Simulation summary

Ag2Cs3Cl3Br2 (I4/mmm)
functional: LAK
remark: doubtful: it includes the strain energy of another functional's geometry
energy of formation: -1.6 eV/atom

Sn4PdPtCa2 (Amm2)
functional: MS-PBEl
density of states within about 0.4 eV of the Fermi level: 0.332 states/eV per atom

GaAl3La3 (Imm2)
functional: r2SCAN meta-GGA
density: 4.856 g/cm³
mean distance to the nearest neighbour: 2.873 Å
lattice constant a: 4.358 Å
lattice constant b: 4.570 Å
lattice constant c: 19.48 Å
mean distance from Ga to its 2 nearest neighbours: 2.545 Å

Zn4CrHf7N4 (Cm)
functional: DFT (PBEsol)
volume: 15 Å³/atom

(110) Ni4PtSc5 surface (P4/mmm), 8.9 Å thick film
functional: DFT (PBEsol)
calculated band gap: 0.0 eV

Ag3CaSr (Cmcm), Hf at the Ca position, 1/6 substitution
functional: r²SCAN+D3(BJ)
remark: doubtful: it includes the strain energy of another functional's geometry
substitution energy: 1.5 eV

ScSb5Se6Te3 (Cm), 2D slab, 1 ML
functional: TM
remark: doubtful
electron affinity: 3.8 eV

Sc6Mg3O (R-3m), neutral Sc on the Mg site, calculated in a cell of 40 atoms
functional: DFT (PBEsol)
density of states within about 0.4 eV of the Fermi level: 1.301 states/eV per atom

Cu4Yb3Si4 (C2/m), As at the Si position (6-fold site), 1/12 substitution
functional: r2SCAN meta-GGA
lattice constant a: 7.741 Å
lattice constant b: 13.53 Å
lattice constant c: 4.121 Å
mean distance from the doped site to its 6 nearest neighbours: 2.640 Å
change in volume per atom: 0.741 %

Ir2VTaGe2 (Pm), neutral Ir vacancy (site 6 of 8), calculated in a cell of 48 atoms
functional: HSE06 hybrid DFT
calculated widest gap near the Fermi level: 0.915 eV
calculated gap between filled and empty levels: 0.915 eV
net spin moment of the cell: 1 μB
largest spin moment on one atom: 1.658 μB

CaAuSb (P63mc), (10-10) surface, 12.1 Å film
functional: DFT (PBEsol)
ionization energy: 4.0 eV

Cu2Sr3O5 (Immm)
functional: r2SCAN meta-GGA
volume: 14 Å³/atom

InMg7 (Fm-3m)
functional: MS-PBEl
remark: doubtful
density of states within about 0.4 eV of the Fermi level: 0.414 states/eV per atom

SnCu2Zr (P6_3/mmc)
functional: r²SCAN+SOC
calculated band gap: 0.0 eV

Pt5Cr (Cmmm)
functional: DFT (PBEsol)
density of states within about 0.2 eV of the Fermi level: 1.353 states/eV per atom
spin polarisation near the Fermi level: 39.71 %
shear modulus (Hill average): 98.88 GPa
Young's modulus (Hill average): 264.1 GPa
largest spin moment on one atom: 2.459 μB
Poisson's ratio (Hill average): 0.335

Cs2TaBr2I4 (C2/m), K substituting for Cs, 1 in 8
functional: r2SCAN meta-GGA
substitution energy: 0.5 eV

SrCa2Ga (P4/mmm), (110) surface, 10.6 Å film
functional: r2SCAN meta-GGA
work function: 2.7 eV

GaPt2Mg (I4/mmm), Zn at the Mg position, 1/8 substitution
functional: PET-OMat-S (machine-learned potential)
substitution energy: 0.7 eV

Mn2BaC2 (I4/mmm)
functional: SevenNet-0 (machine-learned potential)
energy of formation: -0.1 eV/atom

dicobalt boride (I4/mmm)
functional: DFT (PBEsol)
volume: 9 Å³/atom
expt.: Co2B (I4/mcm): volume = 8.85 Å³/atom (diffraction)

CaPd4In2 (P42/mnm), (100) surface, 11.7 Å film
functional: TASK
work function: 3.1 eV

ZrIn6 (Fm-3m), neutral In vacancy, 28-atom cell
functional: r2SCAN meta-GGA
mean outward shift of the defect site's first shell of neighbours: -0.073 Å
largest shift of a host atom: 0.140 Å

(10-10) WSc6Sb2 surface (P-62m), 19.6 Å thick film
functional: MACE-MPA-0 (machine-learned potential)
surface energy: 0.9 J/m2

TlLiSe2 (I-42d)
functional: r2SCAN meta-GGA
volume: 27 Å³/atom